We ran MACE-MPA-0 (machine-learned potential) on LiYBaS₃ [P2₁/m, no. 11] and found that its volume per atom is 25.2 Å3/atom.
When Sn4Pb [P-3m1] (on the lattice of In4Pb) is calculated with PBEsol+D3, the DOS within ~0.2 eV of E_F is 0.505 states/eV per atom.
We ran EAM (force field) on Pd6NiAg [P4/mmm] and found that its bulk modulus B is 176 GPa.
When AuCuIn2Pb4 [P3m1] is calculated with LDA (remark: doubtful), the DOS within ~0.2 eV of E_F is 0.426 states/eV per atom.
When Al₅As₄Sb [Imm2, no. 44] is calculated with PET-MAD-S 1.6 (machine-learned potential), the minimum optical phonon frequency ω_min at the Γ point (imaginary modes negative) is 64.17 cm⁻¹.
When Ru₃Ag₃Co₂ [Amm2, no. 38] is calculated with SCAN+rVV10, the DOS within ~0.2 eV of E_F is 0.906 states/eV per atom, the spin polarization near the Fermi level is 5.47 % and the maximum local spin moment is 1.762 Bohr magnetons.
When AlSBr [C2/m, no. 12] is calculated with RPA@r²SCAN, the formation enthalpy is -1.44 eV per atom.
When Bi₅Ga [C2/c, no. 15] (at 6 GPa) is calculated with r²SCAN+D3(BJ), the calculated bandgap is 0.00 eV.
We ran r2SCAN on Pt₃Pd₂Co₂ [Imm2, no. 44] and found that its calculated bandgap is 0.00 eV.
When C28H12F4N4O2S2 [P-1] (at 4 GPa) is calculated with r²SCAN+D3(BJ) (remark: doubtful: the cell isn't fully relaxed), the volume per atom is 9.3 Å3/atom. In experiments on C28H12F4N4O2S2 (P-1) at ambient pressure, the volume is 11.58 Å³/atom (298 K, diffraction).
When sudovikovite (platinum diselenide) is calculated with LDA, the DOS within ~0.2 eV of E_F is 0.242 states/eV per atom and the average Fermi velocity is 3.774 10⁵ m/s.
When CoBaO₂H [P4/mmm, no. 123] is calculated with WC (remark: doubtful: it includes the strain energy of another functional's geometry), the formation enthalpy is -1.39 eV per atom.
When Cu₂Ni₃Co₃Nb₄ [Pm, no. 6] is calculated with PET-MAD-S 1.6 (machine-learned potential), the volume per atom is 12.8 Å3/atom.
When InZn₂Sb₂ [I4/mmm, no. 139] (+2.4% biaxial strain in the (110) plane) is calculated with PBEsol, the calculated bandgap is 0.00 eV.
When IrGeTe₄ [P2/m, no. 10] is calculated with r²SCAN+rVV10, the formation enthalpy is -0.19 eV per atom.
When C₂H₉N₁₁O₈ [C2/c, no. 15] (at 0.5 GPa) is calculated with LDA, the calculated bandgap is 2.78 eV.
We ran r²SCAN+SOC on Sn₂RhNiLa [P4/nmm, no. 129] and found that its DOS within ~0.2 eV of E_F is 0.483 states/eV per atom.
When In₂CuPd₃ [P3m1, no. 156] is calculated with PBEsol, the density is 10.34 g cm⁻³, the mean nearest-neighbour distance is 2.666 Å, the lattice parameter a is 3.035 Å, the lattice parameter c is 12.33 Å and the average Pd-site bond length (12 nearest neighbors) is 2.876 Å.
We ran PBEsol on In₄CdP₄S [R3m, no. 160] (+1% biaxial strain in the (0001) plane) and found that its volume per atom is 25.7 Å3/atom.
When In3AlGa2P3Sb3 [P31m] (P31m order with 33% unlike pairs) is calculated with r2SCAN, the volume per atom is 27.3 Å3/atom.
When Sn₂Ti₃Hf [P-6m2, no. 187] is calculated with HLE17, the calculated bandgap is 0.00 eV.
When Fe5Al3 [Cmmm] (+1.5% uniaxial strain along [001]) is calculated with BEEF-vdW, the calculated bandgap is 0.00 eV.
We ran LDA on Co₃U [R-3m, no. 166] (+4.5% biaxial strain in the (0001) plane, other dimensions held) and found that its DOS within ~0.4 eV of E_F is 1.858 states/eV per atom and its maximum local spin moment is 0.000 Bohr magnetons.
We ran HSE06 on Cu₂Ge₂SSe₃ [Cmmm, no. 65] and found that its DOS within ~0.2 eV of E_F is 0.385 states/eV per atom.